We ran optB88-vdW on PbSnO3 [Amm2] and found that its V/N is 15 A^3/atom. In experiments on PbSnO3 (Fd-3m), the volume is 15.39 Å³/atom (diffraction). When SnZn₃O₄ [No. 156] is calculated with MACE-MPA-0 (machine-learned potential), the V/N is 14 A^3/atom. We ran GFN1-xTB (tight binding) on MoSeS [C2/m] (+2% biaxial strain in the (100) plane) (remark: doubtful: it relaxed to a cell whose proportions differ from the given one's by over 8%) and found that its V/N is 20 A^3/atom. We ran rVV10 on Ru₃RhAl₄ [No. 229] and found that its V/N is 14 A^3/atom. When LuSbAs [C2] (+1.5% uniaxial strain along [010]) is calculated with PBEsol, the V/N is 23 A^3/atom. We ran AM05 on HfZrN₂ [No. 123] and found that its V/N is 12 A^3/atom. We ran r2SCAN on MnTe [No. 225] (remark: doubtful) and found that its V/N is 25 A^3/atom. In experiments on MnTe (P63/mmc), the volume is 25.08 Å³/atom (diffraction). We ran SevenNet-l3i5 (machine-learned potential) on Pd₃Rh [No. 221] and found that its V/N is 15 A^3/atom. We ran SevenNet-0 (machine-learned potential) on Pb₂TiRuO₆ [No. 123] and found that its V/N is 13 A^3/atom. When SnSi₅C₆ [No. 156] (biaxial ε_∥ = +0.75%, (101̄0) plane) is calculated with PBEsol, the V/N is 11 A^3/atom. When ScIn2GaO6 [R3] (+1% uniaxial strain along [1-100]) is calculated with PBEsol, the V/N is 12 A^3/atom. We ran PBEsol on Sn2GeTe3 [P-3m1] (+2% uniaxial strain along [0001]) and found that its V/N is 29 A^3/atom.